Calculated properties

* half-Heusler TaFeSb, +1.5% uniaxial strain along [110]: DFT-PBE density 11.22 g/cm^3, nearest-neighbor distance averaged over all atoms 2.566 angstrom, smallest first-neighbour distance of tantalum 2.562 angstrom, maximum distance from Ta to its first-shell neighbors 2.605 angstrom, average lateral strain -0.429 %
* triclinic potassium orthostannate (P-1): DFT-PBE density 2.975 g/cm^3, nearest-neighbor distance averaged over all atoms 2.315 angstrom, lattice parameter a 6.591 angstrom, b 6.606 angstrom, c-axis length 9.941 angstrom, average first-shell bond length around the K site 2.801 angstrom [expt.: density 3.12 g/cm³]
* VPtS4 (P2/m): PBE+D3(BJ) density 5.967 g/cm^3, nearest-neighbor distance averaged over all atoms 2.372 angstrom, lattice parameter a 5.119 angstrom, b 3.404 angstrom, c-axis length 5.977 angstrom, β (conventional cell) 90.09 deg
* 3R-molybdenum disulfide (R3m): PBE+D3(BJ) density 5.147 g/cm^3, nearest-neighbor distance averaged over all atoms 2.400 angstrom, lattice parameter a 3.153 angstrom, c-axis length 17.99 angstrom, average distance from the Mo site to its 6 nearest neighbors 2.400 angstrom [expt.: density 5.0098 g/cm³ (3R, single crystal), a = 3.17, c = 18.38 Å (3R)]
* cubic barium indium tantalate (Fm-3m): DFT-r2SCAN density 7.702 g/cm^3, nearest-neighbor distance averaged over all atoms 2.199 angstrom, lattice parameter a 8.314 angstrom, average distance from the Ba site to its 8 nearest neighbors 2.941 angstrom [expt.: a = 8.282 Å]
* Sn3S4Se2 (P3m1): PBE+D3(BJ) density 5.060 g/cm^3, nearest-neighbor distance averaged over all atoms 2.619 angstrom, lattice parameter a 3.720 angstrom, c-axis length 17.58 angstrom
* wurtzite magnesium selenide: DFT-r2SCAN density 3.274 g/cm^3, nearest-neighbor distance averaged over all atoms 2.570 angstrom, lattice parameter a 4.216 angstrom, c-axis length 6.806 angstrom, average distance from the Se site to its 4 nearest neighbors 2.572 angstrom [expt.: a = 4.145, c = 6.723 Å (hexagonal); MgSe (rock salt, Fm-3m): density 4.21 g/cm³]
* tetragonal Tl2CdSnTe4 (I-42m): DFT-PBE density 6.917 g/cm^3, nearest-neighbor distance averaged over all atoms 3.034 angstrom, lattice parameter a 8.691 angstrom, c-axis length 7.311 angstrom, average distance from the Sn site to its 4 nearest neighbors 2.815 angstrom [expt.: a = 8.425 Å]
* Ca2PbBr6 (P-3m1): DFT-PBE density 4.445 g/cm^3, nearest-neighbor distance averaged over all atoms 3.087 angstrom, lattice parameter a 5.150 angstrom, c-axis length 12.47 angstrom, average first-shell bond length around the Br site 3.394 angstrom
* Hf3ZrS8 (Cmmm): DFT-PBEsol density 6.340 g/cm^3, nearest-neighbor distance averaged over all atoms 2.609 angstrom, lattice parameter a 8.087 angstrom, b 12.41 angstrom, c-axis length 4.611 angstrom, average distance from the S site to its 4 nearest neighbors 2.668 angstrom
* cubic Ti4Pd7Ge6 (Im-3m): DFT-PBEsol density 8.732 g/cm^3, nearest-neighbor distance averaged over all atoms 2.586 angstrom, lattice parameter a 8.051 angstrom, average first-shell bond length around the Pd site 2.527 angstrom
* W2SSe3 (P3m1): PBE+D3(BJ) density 9.171 g/cm^3, nearest-neighbor distance averaged over all atoms 2.494 angstrom, lattice parameter a 3.247 angstrom, c-axis length 25.24 angstrom, average distance from the W site to its 6 nearest neighbors 2.504 angstrom